Computed values

Crystal & Symmetry & Case & Theory & Remark & Result & measured \\
\hline
orthorhombic C2H6KN4O4P & Fdd2, #43 & - & r²SCAN+rVV10 and r²SCAN & signs depend on the cell's orientation & piezoelectric strain tensor component d15 -5.7 pC/N; piezoelectric strain tensor component d24 -6.5 pC/N; piezoelectric strain tensor component d31 2.7 pC/N; piezoelectric strain tensor component d32 -0.4 pC/N; piezoelectric strain tensor component d33 -4.4 pC/N & - \\
CaAg2F8 & I422 & at 300 K & DFT (r2SCAN) & - & lattice thermal conductivity along the a axis within a single 100 nm grain 1.2 W m⁻¹ K⁻¹; intragranular κ_lat along the b axis (grain size 100 nm) 1.2 W m⁻¹ K⁻¹; intragrain lattice thermal conductivity along c for a grain size of 100 nm 1.4 W m⁻¹ K⁻¹ & - \\
orthorhombic TmPS & Pnma, #62 & at 600 K & DFT (r2SCAN) & - & median free path of the heat carriers 13 nm; median group velocity of heat-carrying phonons 2.4 km s⁻¹; thermal-conductivity-weighted median phonon lifetime 5.6 ps & - \\
AgGaSe2 & P-4m2 & - & r²SCAN and r²SCAN+rVV10 & - & highest polar LO phonon frequency 285 cm-1 & - \\
monoclinic Ag2Al2Te3S & C2, #5 & - & r²SCAN and r²SCAN+rVV10 & signs depend on the cell's orientation & r61 1.62 pm/V; r22 -0.37 pm/V & - \\
orthorhombic La2(SeO3)3 & Pnma, #62 & at 300 K & DFT (r2SCAN) & - & third-order force as a percentage of the second-order force for classical thermal displacements 15; percent 4-phonon contribution to τ⁻¹ of heat-carrying phonons 15; percent of lattice heat conduction due to interband phonon tunneling 38 & - \\
tetragonal Sr4GeP4 & P4_2/nmc, #137 & - & r²SCAN and r²SCAN+rVV10 & - & highest polar LO phonon frequency 352 cm-1 & - \\
La3CuSiSe7 & P63 & - & DFT (r2SCAN) & - & Frohlich mass (hole) 1.1 m_e; electron Fröhlich mass 0.76 m_e & - \\
cubic Ta3Sb & Pm-3n, #223 & p-type carriers & r²SCAN + SOC & The undoped crystal's own electrons and holes change the coefficient by 10 μV/K or more up to 10²¹ per cm³ at 300 K, up to 10²¹ at 600 K and up to 10²¹ at 900 K, and the second set's often at heavier doping and lower temperature too. Those values hang on the overlap, and on giving electrons and holes the same relaxation time. HSE06 gives these bands no gap & absolute Seebeck coefficient S(T = 300 K) at doping level N = 1e+18 cm⁻³ 6 μV K⁻¹; absolute Seebeck coefficient S(T = 300 K) at doping level N = 1e+19 cm⁻³ 6 μV K⁻¹; absolute Seebeck coefficient S(T = 300 K) at doping level N = 1e+20 cm⁻³ 8 μV K⁻¹; absolute Seebeck coefficient S(T = 300 K) at doping level N = 1e+21 cm⁻³ 25 μV K⁻¹ & - \\
monoclinic Ba3Sc2Bi4 & C2/m, #12 & at 300 K & r²SCAN+rVV10 & - & cutoff frequency for 50% of the phonon heat transport 32 cm-1; cutoff frequency for 90% of the phonon heat transport 91 cm-1 & - \\
monoclinic ordered Rb0.5Li0.5F & C2/c, #15 & - & DFT (r2SCAN) & - & one-dimensional r.m.s. amplitude of vibration of rubidium atoms at 0 K 0.052 Å; one-dimensional r.m.s. amplitude of vibration of lithium atoms at 0 K 0.079 Å; one-dimensional r.m.s. amplitude of vibration of fluorine atoms at 0 K 0.074 Å & - \\
cubic Ba4O3 & P-43m, #215 & at 300 K & r²SCAN+rVV10 & - & cutoff frequency for 50% of the phonon heat transport 39 cm-1; cutoff frequency for 90% of the phonon heat transport 78 cm-1 & - \\
tetragonal Sr2Ag2TeSeF2 & P4mm, #99 & - & DFT (r2SCAN) & - & peak center of the strongest Raman line 70 cm-1; area percentage of the strongest Raman peak 34; Raman efficiency of the strongest peak 410 ×10⁻⁹ per cm per sr; total Raman scattering efficiency 1200 ×10⁻⁹ per cm per sr; mean optical dielectric constant 5.40 & - \\
tetragonal SrPtGe3 & I4mm, #107 & - & DFT (r2SCAN) & - & frequency of the highest phonon mode 242 cm-1; centroid of the phonon DOS 134 cm-1; first-moment Debye temperature 257 K; largest phonon band gap 0 cm-1; phonon zero-point energy EZP 24.9 meV atom⁻¹; specific heat cv at 298 K 0.240 kJ/(kg K) & Debye temperature = 271 K (polycrystal, calorimetric, low-temperature heat capacity) \\
tetragonal Ba3Mn2S7 & I4/mmm, #139 & at 300 K & DFT (r2SCAN) & metallic, and in good metals electrons carry most of the heat; the lattice part leaves out scattering by electrons, so may be too high & lattice thermal conductivity along the a axis within a single 100 nm grain 1.1 W m⁻¹ K⁻¹; intragranular κ_lat along the b axis (grain size 100 nm) 1.1 W m⁻¹ K⁻¹; intragrain lattice thermal conductivity along c for a grain size of 100 nm 0.48 W m⁻¹ K⁻¹ & - \\
Be2SeS & P-4m2 & electrons & r²SCAN + SOC & - & maximum S²σ/τ at room temperature 3.3 ×10¹⁰ W/(m K² s); maximum S²σ/τ at 600 K 12 ×10¹⁰ W/(m K² s); maximum S²σ/τ at 900 K 27 ×10¹⁰ W/(m K² s) & - \\